According to r²SCAN, LiEuF3 [Pm-3m] has a calculated Eg^dir of 1.11 eV.
According to r2SCAN+D4, 1T-PtSe2 has a cell volume per atom of 22 A^3/atom. Measurements on PtSe2 (P-3m1) find a volume of 20.18 Å³/atom (diffraction).
According to r²SCAN, orthorhombic Nd2O2(CO3) [Cmcm, No. 63] (remark: 4f levels left out) has a calculated Eg^dir of 4.42 eV.
According to r²SCAN, a (11-21)-oriented surface of hexagonal Ni6Si2B [P-62m, No. 189] (remark: on the NiB side of (11−21), nearest to Ni) has a DFT-r2SCAN energy of side-by-side CH4 dissociation products of -0.37 eV.
According to r2SCAN+rVV10, a (11-20)-oriented surface of hexagonal KSb4O6I [P6/mmm, No. 191] has a surface energy per unit area of 0.1 J m-2.
At the r²SCAN level, the (100) surface of Y2MgNi2 [P4/mbm] (no spin) shows a workfunction of 3.5 eV.
At the r2SCAN+rVV10 level, a (110)-oriented surface of cubic WTc2Ga [Fm-3m, No. 225] shows a surface energy per unit area of 2.9 J m-2.
According to RPBE, a (010)-oriented surface of orthorhombic LiRuGe [Cmcm, No. 63] has an energy of hydrogen adsorption with the revised Perdew–Burke–Ernzerhof (RPBE) functional of 0.18 eV.
According to r²SCAN, Si: the Si(001) surface with 1 B and 2 Ga added, structure a37ada has an energy relative to the initial configuration of -0.51 eV.
At the r²SCAN level, cubic LiTa3N4 [Pm-3m, No. 221] shows a crystal density of 12.51 g cm⁻³, a ΔE vs. competing phases of 156 meV/atom, a crystal binding energy relative to isolated atoms of 6.80 eV atom⁻¹ and an electronic DOS g(EF) of 0.26 per eV per atom.
According to r2SCAN+rVV10, orthorhombic Ge3O5F2 [Immm, No. 71] has a calculated VBM–CBM gap of 2.8 eV.
According to VASP (PBE), TiN electrode on a HfO2/SiO2 bilayer (2.1 nm/0.7 nm) with the oxygen plane missing 3 of its atoms, the contact plane missing 4 and the second plane containing 4 carbon has a threshold voltage (Vt) of 0.601 V, a log10 of the gate leakage current density of -7.07 A/cm², a channel charge density of 1.32 10¹²/cm² and an effective work function (EWF) of 4.81 eV.